DFT results

At the DFT (LDA) level, alpha-TiCl3 shows a magnetic moment of 0.2 μB per atom.
At the TASK level, Mg2PbHg4Se7 (space group #160) shows an electron effective mass of 0.11 electron masses.
According to BEEF-vdW, RaPtCl6 (space group #166) has a calculated band gap of 1.6 eV.
According to DFT (PBEsol), CaGe2O5 (space group #2) has an electron effective mass of 0.34 electron masses.
At the hybrid DFT (HSE06) level, ZrHfSe2Te2 (space group #10) (+1.5% uniaxial strain along [100]) shows a calculated band gap of 0.0 eV.
According to MACE-MPA-0 (machine-learned potential), TaNiCo4 (space group F-43m) has a bulk modulus of 253 GPa.
At the DFT (PBEsol) level, AgAl2Te4 (space group #111) shows a formation energy of -0.3 eV per atom.
At the DFT (PBEsol) level, NiCr2TiO6 (space group R3) shows an elastic constant C44 of 105.2 GPa, a largest spin moment on one atom of 2.475 μB, a Poisson's ratio (Hill average) of 0.316, a longitudinal speed of sound in a polycrystal of 8.093 km/s, a transverse speed of sound in a polycrystal of 4.197 km/s and an elastic Debye temperature of 658.5 K.
According to PET-OMat-S (machine-learned potential), La4Au3Pb (space group #25) has a volume of 30 Å³ per atom.
According to hybrid DFT (HSE06), MgCd2Zn2O5 (space group C2) has a reflectance at 589 nm of 16.58 %, a refractive index at 589 nm of 2.297, an extinction coefficient at 589 nm of 0.380, a refractive index at 193 nm of 1.825 and an extinction coefficient at 193 nm of 0.477.
According to r²SCAN+D3(BJ), MgIn2S4 (space group #186) (+1% uniaxial strain along [1-100]) has a lattice constant a of 3.996 Å, a lattice constant c of 23.79 Å, a density of 3.883 g/cm³, a mean distance to the nearest neighbour of 2.476 Å, a shortest distance from Mg to its first shell of neighbours of 2.369 Å and a longest distance from Mg to its first shell of neighbours of 2.602 Å. In experiments on unstrained MgIn2S4 (spinel, Fd-3m), the density is 4.132 g/cm³ (X-ray density).
According to DFT (r2SCAN), Sc4In3S (space group #65) has a density of 4.967 g/cm³, a mean distance to the nearest neighbour of 2.727 Å, a lattice constant a of 9.360 Å, a lattice constant b of 11.44 Å, a lattice constant c of 3.474 Å and a mean distance from the S site to its 6 nearest neighbours of 2.579 Å.
According to BEEF-vdW, Zn2V3MnO8 (space group #166) (-1.5% biaxial strain in the (0001) plane) has a calculated band gap of 0.0 eV.
According to DFT (PBEsol), TlHF2 (space group R-3m) has a lattice constant a of 4.233 Å, a lattice constant c of 14.82 Å, a density of 5.272 g/cm³ and a mean distance to the nearest neighbour of 1.555 Å.
According to PBEsol+D3(BJ), LiCd2InTe4 (space group #121) has a formation energy of -0.4 eV per atom.
According to rev-vdW-DF2, 6R-TaS2 (space group #160) (-1.6% uniaxial strain along [1-100]) has a volume of 19 Å³ per atom. As measured, unstrained TaS2 (Fmm2) has a volume of 35.06 Å³/atom (diffraction).
At the hybrid DFT (HSE06) level, Zn2SiO4-II (at 7.5 GPa) shows a volume of 11 Å³ per atom. Experimentally, Zn2SiO4 (R-3) at ambient pressure has a volume of 12.46 Å³/atom (diffraction).
At the MN15 level, MgCd2HgS4 (space group #121) shows an onset of strong absorption (10 per μm) of 3.946 eV, a reflectance at 589 nm of 14.07 %, a refractive index at 589 nm of 2.201, an extinction coefficient at 589 nm of 0.000, a refractive index at 193 nm of 2.348 and an extinction coefficient at 193 nm of 0.658.
According to DFT (r2SCAN), Zr4PSe5 (space group #12) (+0.8% biaxial strain in the (001) plane) has a volume of 23 Å³ per atom.
At the DFT (PBEsol) level, TlRuCrO6 (space group #163) (remark: doubtful: the cell isn't fully relaxed) shows a magnetic moment of 0.1 μB per atom.
At the DFT (PBEsol) level, CsClF6 (space group #166) (remark: doubtful) shows a hole mass (harmonic mean over directions) of 6.668 m_e.
At the WC level, RbAgC2 (space group #131) shows an electron effective mass of 0.45 electron masses.
According to hybrid DFT (HSE06), SrGeP2O8 (space group C2/m) has a calculated band gap of 6.5 eV.
According to r²SCANh, CuTlTe2 (space group #122) (remark: doubtful: the k-mesh, or the interpolation on it, may be too coarse) has a calculated smallest direct gap of 0.181 eV.